DFT results

When C10H12O8 (space group P-1, #2) (at 4.5 gigapascals) is calculated with r2SCAN+D3(BJ), the mh* (harmonic average over directions) is 3.336 m0.
We ran DFT-PBEsol on Hf4AuGeC2 (space group P-6m2, #187) (-1.5% (0001) biaxial strain) and found that its volume is 15.5 Å3/atom.
We ran DFT (r2SCAN) on Co2Cu3Ni3 (space group Pm) and found that its density of states within about 0.2 eV of the Fermi energy is 0.700 states/eV per atom, its spin polarisation in the vicinity of the Fermi level is -57.52 % and its largest single-site spin moment (m_max) is 2.042 μ_B.
When orthorhombic SiSe2 (+1.5% (001) biaxial strain) is calculated with DFT (LDA) (remark: doubtful: it relaxed to a cell whose proportions differ from the given one's by over 8%), the volume is 26.5 Å3/atom. Experiment gives unstrained SiSe2 (Ibam) a volume of 28.25 Å³/atom (diffraction).